{"compound": "SiSb", "space_group": "Fm-3m", "method": "PET-OMat-S (machine-learned potential)", "formation energy per atom [eV atom⁻¹]": 0.30}
{"compound": "ScTaS2Te2", "space_group": "P3m1", "method": "MS2", "remark": "doubtful: it includes the strain energy of another functional's geometry", "formation energy per atom [eV atom⁻¹]": -0.96}
{"compound": "SnSi7C8", "space_group": "Cm", "system": "-1.5% uniaxial strain along [001]", "method": "DFT-PBE", "conduction-band effective mass [m_e]": 0.36}
{"compound": "rock-salt lanthanum arsenide", "method": "DFT-PBE", "remark": "doubtful", "electronic DOS in a window of about ±0.2 eV centered on the Fermi energy [states/eV per atom]": 0.088}
{"compound": "ordered Ba0.5Sr0.5Zr0.5Ti0.5O3", "space_group": "Pmm2", "system": "+1.5% biaxial strain in the (001) plane", "method": "rSCAN", "remark": "doubtful", "directionally averaged hole effective mass (harmonic mean) [m_e]": 1.423}
{"compound": "CaRu2ZrO6", "space_group": "R32", "method": "DFT-PBEsol", "total magnetic moment per atom [μB per atom]": 0.19}
{"compound": "ordered Ga2.5Al2.5C3N", "space_group": "P3m1", "system": "+5.4% shear strain between [11-20] and [1-100]", "method": "AM05", "remark": "doubtful: the gap is so narrow that the bands may be crossed or inverted", "calculated minimum vertical band gap [eV]": 0.803}
{"compound": "TiMoC", "space_group": "P3m1", "system": "+2.4% biaxial strain in the (10-10) plane", "method": "DFT-PBE", "remark": "doubtful: the cells may differ in a second way, such as a distortion that only some of them made, so their differences needn't come from the stated change", "cell volume per atom [Å³ per atom]": 12.9}
{"compound": "Ti7SiC8", "space_group": "P3m1", "method": "rev-vdW-DF2", "cell volume per atom [Å³ per atom]": 11.8}
{"compound": "SnPtSe4", "system": "isolated sheet", "method": "DFT-PBEsol", "lowest optical phonon frequency at Γ (imaginary shown as negative) [1/cm]": 77.93}
{"compound": "dicobalt boride", "space_group": "I4/mcm", "system": "+1% biaxial strain in the (001) plane", "method": "SevenNet-0 (machine-learned potential)", "cell volume per atom [Å³ per atom]": 8.8, "experiment": "unstrained Co2B (I4/mcm): volume 8.85 Å³/atom (diffraction)"}
{"compound": "In4AlGa3N7As", "space_group": "Pm", "method": "PET-MAD-S 1.6 (machine-learned potential)", "remark": "without LO-TO splitting", "top zone-centre optical mode [1/cm]": 704}
{"compound": "YSi2TaO8", "space_group": "I-4m2", "method": "DFT-PBE", "calculated minimum vertical band gap [eV]": 3.784}
{"compound": "InGaAlAs3", "space_group": "Cm", "system": "+0.5% uniaxial strain along [001]", "method": "SevenNet-l3i5 (machine-learned potential)", "E_strained − E_unstrained [meV per atom]": 0.106, "uniaxial normal stress (compression negative) [GPa]": 0.266}
{"compound": "YHg", "space_group": "R-3m", "method": "DFT-r2SCAN", "cell volume per atom [Å³ per atom]": 27.9, "experiment": "YHg (Pm-3m): volume 24.92 Å³/atom (diffraction)"}
{"compound": "ordered Zr0.5Ti0.5C", "space_group": "P2/m", "method": "DFT-PBEsol", "mean distance d_avg of the 12 nearest atoms from the C site [Å]": 2.642}
{"compound": "BiAlS3", "space_group": "R3c", "method": "PBE+D3(BJ)", "formation energy per atom [eV atom⁻¹]": -0.79}
{"compound": "InB3N2As2", "space_group": "R3m", "system": "at 16 GPa", "method": "DFT-PBE", "calculated band gap [eV]": 0.00}
{"compound": "cubic zinc(II) selenide", "system": "-2% uniaxial strain along [111]", "method": "B3PW91", "calculated band gap [eV]": 2.47, "experiment": "unstrained ZnSe (F-43m): band gap 2.58 eV (298 K, direct)"}
{"compound": "Ag5CuGaSn", "space_group": "Pmm2", "system": "at 2.5 GPa", "method": "revPBE", "calculated band gap [eV]": 0.00}
{"compound": "cubic gallium(III) arsenide", "method": "DFT-r2SCAN", "calculated band gap [eV]": 0.95, "experiment": "band gap 1.43 eV (sphalerite, at Γ)"}
{"compound": "Tl6Sb5Bi", "space_group": "P-4m2", "system": "-2% uniaxial strain along [100]", "method": "DFT-PBE", "electronic DOS in a window of about ±0.4 eV centered on the Fermi energy [states/eV per atom]": 0.224, "E_strained − E_unstrained [meV per atom]": 1.419, "uniaxial normal stress (compression negative) [GPa]": -0.569}
{"compound": "ordered Sb2S1.5Te1.5", "space_group": "C2/m", "method": "DFT (LDA)", "cell volume per atom [Å³ per atom]": 27.9}
{"compound": "NbMoN2", "space_group": "P-3m1", "system": "P-3m1 order with 62% unlike pairs", "method": "DFT-PBE", "calculated band gap [eV]": 0.00}
{"compound": "NiCu3Al4", "space_group": "P4/mmm", "method": "SCAN", "remark": "doubtful: it includes the strain energy of another functional's geometry", "formation energy per atom [eV atom⁻¹]": -0.43}
{"compound": "hcp thulium", "system": "-3% biaxial strain in the (0001) plane", "method": "DFT (LDA)", "cell volume per atom [Å³ per atom]": 26.7, "experiment": "unstrained Tm (P63/mmc): volume 30.10 Å³/atom (diffraction)"}
{"compound": "LiAlPtSn", "space_group": "F-43m", "method": "DFT-PBEsol", "calculated density [g/cc]": 9.010, "avg. NN distance r_NN [Å]": 2.751, "lattice parameter a [Å]": 6.352, "mean distance d_avg of the 8 nearest atoms from the Al site [Å]": 2.751}
{"compound": "Ti2NI", "space_group": "P-6m2", "method": "DFT-PBE", "electronic DOS in a window of about ±0.2 eV centered on the Fermi energy [states/eV per atom]": 0.803, "⟨v_F⟩ [10⁵ m/s]": 2.223}
{"compound": "Ge2BiSb3Te8", "space_group": "Cm", "system": "+1.5% uniaxial strain along [010]", "method": "DFT-PBE", "calculated band gap [eV]": 0.00}
{"compound": "Ba2PbSnO6", "space_group": "Fm-3m", "method": "DFT-PBE", "formation energy per atom [eV atom⁻¹]": -1.92}
{"compound": "LiHfZr2", "space_group": "Pmm2", "system": "+0.75% uniaxial strain along [001]", "method": "MACE-MPA-0 (machine-learned potential)", "E_strained − E_unstrained [meV per atom]": 0.206, "uniaxial normal stress (compression negative) [GPa]": 0.407}
{"compound": "K2V2O3F2", "space_group": "C2/m", "method": "DFT-r2SCAN", "largest atomic spin magnetic moment [μB]": 1.750}